BeSe2 (Pa-3) was studied in HSE06, where its computed bandgap equals 1.7 eV.
Within PBEsol, Al4GeO8 (C2/m) (+1% [100] uniaxial strain) is found to have a softest optical mode frequency at q = 0 (negative if unstable) of 166.3 cm⁻¹, a one-third of the trace of the high-frequency dielectric tensor of 3.258 and a polarization-averaged long-wavelength refractive index of 1.805.
Within HSE06, SnNiPd (P4_2/mmc) is found to have a computed bandgap of 0.0 eV.
Within rVV10, Ti2SnS6 (P-3m1) is found to have an average volume per atom of 21 A^3/atom.
Within HSE06, aluminium phosphate (AlPO4) (F-43m) (cell parameters taken from AlVO4) is found to have a computed direct gap E_g,dir of 6.111 eV.
Within r²SCAN, Mg3Hg3Se2S4 (Cm) is found to have a harmonic average of the effective mass of holes over crystal directions of 0.440 m_0.
NiLaBN (P4/nmm) was studied in r²SCAN (remark: doubtful: two programs disagree under PBEsol), where its c equals 7.414 Å. Experiment gives it c = 7.59 Å (tetragonal).
anatase hafnia (+1% [001] uniaxial strain) was studied in PBEsol, where its computed direct gap E_g,dir equals 4.688 eV. Measurements on unstrained HfO2 (monoclinic, P21/c) find a smallest direct gap of 5.61 eV (powder, 300 K, diffuse reflectance).
ZrHf2S2Se2Te2 (C2/m) was studied in r²SCAN+D3(BJ)-ATM, where its density of electronic states g(E) within roughly 0.4 eV on either side of the Fermi level equals 0.138 states/eV per atom and its mixing enthalpy with respect to C2/m Hf3S2Se2Te2 and C2/m Zr3S2Se2Te2 equals -7.340 meV atom⁻¹.
Within HSE06, CuAu-ordered CuInS2 (P-4m2) (-1% biaxial strain in the (001) plane) is found to have a computed bandgap of 1.2 eV. Experimentally, unstrained CuInS2 (I-42d) has a band gap of 1.5 eV (optical absorption and thermoreflectance).
Within PET-OMAD-S (machine-learned potential), BaSrAu2P2 (P-3m1) is found to have a formation energy of -0.9 eV per atom.
Within r²SCAN, MgAs2S6 (C2/m) (remark: doubtful: it relaxed to a cell whose proportions differ from the given one's by over 8%) is found to have a softest optical mode frequency at q = 0 (negative if unstable) of -62.58 cm⁻¹.
Zn3SrBa2O6 (C2) was studied in PBEsol, where its compression modulus equals 94 GPa.
Within BEEF-vdW, SnNi (Cmcm) is found to have an average volume per atom of 17 A^3/atom. Experiment gives SnNi (P63/mmc) a volume of 18.18 Å³/atom (diffraction).
Within r²SCAN, Sr2Hf3O8 (C2/m) is found to have a one-third of the trace of the high-frequency dielectric tensor of 3.534 and a polarization-averaged long-wavelength refractive index of 1.880.
AgRbF6 (R-3m) (pressurized to 1.5 GPa) was studied in r²SCAN, where its average volume per atom equals 15 A^3/atom.